r²SCAN run on Sr4PSbI2 [P2/m], substitutional tellurium on the antimony site (TeSb), 1 in every 4 substituted finished: lattice constant a = 8.141 Å, lattice constant b = 4.663 Å, lattice constant c = 8.267 Å, mean distance from the doped site to its 6 nearest neighbours = 3.267 Å, change in volume per atom = -1.309 %
r²SCAN run on Ca2PdAu3In2 [P3m1] finished: lattice constant a = 4.696 Å, lattice constant c = 9.122 Å
r²SCAN run on ordered Sn0.5Ge0.5 [Cm] finished: lattice constant a = 22.51 Å, lattice constant b = 4.320 Å, lattice constant c = 6.154 Å, density = 5.514 g/cm³, mean distance to the nearest neighbour = 2.584 Å, β of the conventional cell = 105.7 °
GGA-PBEsol run on PtMn [P4/mmm], W substituting for Mn, 1 in 16 (remark: not the ground state) finished: lattice constant a = 2.807 Å, lattice constant c = 3.625 Å, mean distance from the doped site to its 12 nearest neighbours = 2.712 Å, change in volume per atom = -0.882 %
r²SCAN run on KAgSe [P4/nmm] finished: lattice constant a = 4.508 Å, lattice constant c = 7.692 Å; vs expt.: a = 4.52, c = 7.59 Å
r²SCAN run on Y6P3TeSe2 [P-1] finished: lattice constant a = 4.059 Å, lattice constant b = 8.270 Å, lattice constant c = 9.210 Å
r²SCAN run on Ta3WO6 [R3], substitutional hafnium on the tantalum site (HfTa) (site 3 of 3), 1 in every 12 substituted (remark: doubtful: the cells may differ in a second way, such as a distortion that only some of them made, so their differences needn't come from the stated change) finished: lattice constant a = 4.886 Å, lattice constant c = 16.57 Å, change in volume per atom = 1.496 %
HSE06+D3 run on NaCN4H3O [Pmma] finished: lattice constant a = 6.324 Å, lattice constant b = 5.793 Å, lattice constant c = 5.584 Å, density = 1.787 g/cm³, mean distance to the nearest neighbour = 1.272 Å, mean spacing of the layers = 5.584 Å; vs expt.: a = 6.4, b = 5.837, c = 5.608 Å (low-temperature X-ray diffraction, on the paper's own axes)